Simulation summary

Task: estimate the HSE06 result for CaTh(PO4)2 (I-4m2, tetragonal).
Answer: computed Eg 7.35 eV

Task: estimate the r²SCAN result for CaZr3N4 (Pm-3m).
Answer: magnetization M 0.00 Bohr magnetons per atom

Task: estimate the r²SCAN result for V5Ag (P4/nmm).
Answer: average volume per atom 14.4 Å^3/atom

Q: What does r²SCAN give for CuB2O4 (P2_1/c, monoclinic)?
A: The computed Eg is 1.68 eV.
When CuB2O4 (I-42d) is measured, the optical gap is 3.8 eV (onset of charge-transfer absorption; weaker crystal-field absorption at 1.35-2.5 eV).

Task: estimate the r²SCAN result for MgVOsIr (P4mm, tetragonal).
Answer: bulk elastic modulus 204 GPa

Q: What does r²SCAN give for siliceous ferrierite (SiO2) (Immm)?
A: The average volume per atom is 18.8 Å^3/atom.
Measurements on SiO2 (P3221) find a volume of 12.55 Å³/atom (diffraction).

Task: estimate the r²SCANh result for RaCa7W7MoO32 (P1, triclinic).
Answer: average volume per atom 13.5 Å^3/atom

Task: estimate the r²SCAN result for Sc3CuZn2N (Fd-3m, cubic).
Answer: average volume per atom 15.1 Å^3/atom

Task: estimate the r²SCAN+rVV10 result for PbIn2O4 (Pnma).
Answer: shear modulus μ 59 GPa and Young modulus 157 GPa

Q: What does r²SCAN+rVV10 give for (CO2)3(BCl3) (R3)?
A: The E_f is -1.29 eV/atom.

Task: estimate the r²SCAN result for Pt3Sn (P-6m2, hexagonal).
Answer: bulk elastic modulus 217 GPa

Q: What does r²SCANh give for MoTe (P2_13, cubic)?
A: The average volume per atom is 19.9 Å^3/atom.

Task: estimate the r²SCAN+U+rVV10 result for Tl2W2O7 (P2_1/c, monoclinic).
Answer: bulk elastic modulus 69 GPa

Q: What does HSE06 give for AlAsO4 (P-42_1m, tetragonal)?
A: The computed smallest valence-to-conduction band separation at the same k-point is 3.45 eV.

Task: estimate the r²SCAN result for Lu16NiTi15O56 (R-3m, rhombohedral).
Answer: magnetization M 0.00 Bohr magnetons per atom

Task: estimate the r²SCAN result for CaCeNb2O8 (C2, monoclinic).
Answer: magnetization M 0.00 Bohr magnetons per atom

Task: estimate the optB86b-vdW result for HfTe2 (P-3c1, trigonal).
Answer: density 7.57 g/cc, E_compound − E_competing phases 27 meV atom⁻¹ and N(EF) 0.34 per eV per atom

Q: What does r²SCAN give for the (100) facet of NaBaScMoO6 (F-43m, cubic)?
A: The specific surface energy is 1.02 J/m².

Task: estimate the r²SCAN+U result for CoFe7Si4O16 (Pc, monoclinic).
Answer: density 4.41 g/cc and E_compound − E_competing phases 4 meV atom⁻¹

Q: What does r²SCAN give for Ti6Sn3N4 (P-6m2)?
A: The magnetization M is 0.00 Bohr magnetons per atom.

Q: What does r²SCAN give for BaSr2O3 (Immm, orthorhombic)?
A: The computed smallest valence-to-conduction band separation at the same k-point is 2.97 eV.

Q: What does r²SCAN give for the (0001) surface of Zr3O2 (R-3c)?
A: The workfunction is 4.10 eV.

Task: estimate the r²SCAN+D4 result for CdGe11Te12 (P3m1).
Answer: computed Eg 0.67 eV

Q: What does r²SCANh give for TlCu6Cd6Al5S18 (Cm, monoclinic)?
A: The computed fundamental gap including spin–orbit effects is 1.25 eV, the density is 4.35 g/cc and the E_compound − E_competing phases is 31 meV atom⁻¹.